Simulation summary

SiAs₄O₁₂ (Cmmm) was studied in r2SCAN, where its bulk modulus K equals 200 GPa.
Within r2SCAN+U, Fe₅In₃O₁₂ (P6₃/mmc) is found to have a bulk modulus K of 190 GPa.
Within r2SCAN, Fe₂WO₆ (R3m) is found to have a bulk modulus K of 98 GPa.
Within r2SCAN, Mn₃PtSb₂ (P4̄m2) is found to have a bulk modulus K of 82 GPa.
Within r2SCAN+rVV10, Cr₃OsO₆F₂ (P2) is found to have a bulk modulus K of 210 GPa.
Within r2SCAN, SmMn₂Si₂ (I4/mmm) is found to have a bulk modulus K of 94 GPa.
Within r2SCAN+U, FeSc₂AlO₆ (P31m) is found to have a bulk modulus K of 193 GPa.
Within r2SCAN, BaIrO₄ (P1) is found to have a bulk modulus K of 95 GPa.
Mn2Ni3Ga (P-3m1) was studied in r2SCAN, where its bulk modulus K equals 155 GPa.
Mn₂BiSb (P4mm) was studied in r2SCAN, where its bulk modulus K equals 18 GPa.
TaNbIr₈ (Amm2) was studied in r2SCAN, where its bulk modulus K equals 345 GPa.
Within r2SCAN+U, CuV₂O₄ (C2/c) is found to have a bulk modulus K of 168 GPa.
Within r2SCAN+rVV10, lithium beryllium silicate (I4̄) is found to have a bulk modulus K of 121 GPa.
indium(III) antimonide-IV (Cmcm) was studied in r2SCAN+rVV10, where its bulk modulus K equals 43 GPa. Experimentally, InSb (zincblende, F-43m) has a bulk modulus of 47 GPa.
pyrophanite (manganese(II) titanate) (R3̄) was studied in r2SCAN+U, where its bulk modulus K equals 176 GPa. Experimentally, it has a bulk modulus of 170 GPa.
Within r2SCAN, Fe3Rh4 (R-3) is found to have a bulk modulus K of 218 GPa.
layered LiVO₂ was studied in r2SCAN+U, where its bulk modulus K equals 130 GPa.
Fe₂OsAl (P4/nmm) was studied in r2SCAN, where its bulk modulus K equals 193 GPa.
Within r2SCAN, V₂Pd₃ (Immm) is found to have a bulk modulus K of 164 GPa.
Cr₅CoGa₂ (P4/mmm) was studied in r2SCAN, where its bulk modulus K equals 87 GPa.
NiTi₇N₈ (P2₁/m) was studied in r2SCAN, where its bulk modulus K equals 264 GPa.
Within r2SCAN+U, ZrV₆O₈ (I4̄2m) is found to have a bulk modulus K of 140 GPa.
Within r2SCAN, Ga8BiAs6N (F-43m) is found to have a bulk modulus K of 69 GPa.
Ag₂MgI₄ (I4̄2m) was studied in r2SCAN, where its bulk modulus K equals 14 GPa.
Within r2SCAN+rVV10, TiAsTe (Immm) is found to have a bulk modulus K of 92 GPa.
Ti₂NbCr₃Si₃ (Amm2) was studied in r2SCAN, where its bulk modulus K equals 150 GPa.
Fe₇V₃O₁₆ (P1) was studied in r2SCAN+U, where its bulk modulus K equals 159 GPa.
KBaAuTe (P4/nmm) was studied in r2SCAN, where its bulk modulus K equals 22 GPa.
Within r2SCAN, VCo₃Be₂ (Cmcm) is found to have a bulk modulus K of 194 GPa.
Within r2SCAN+rVV10, HgZnAs₄ (P4₁) is found to have a bulk modulus K of 58 GPa.
HfSb (P2₁3) was studied in PBEsol, where its bulk modulus K equals 121 GPa.
Within r2SCAN+rVV10, cubic antiperovskite Mg₃SbN is found to have a bulk modulus K of 88 GPa.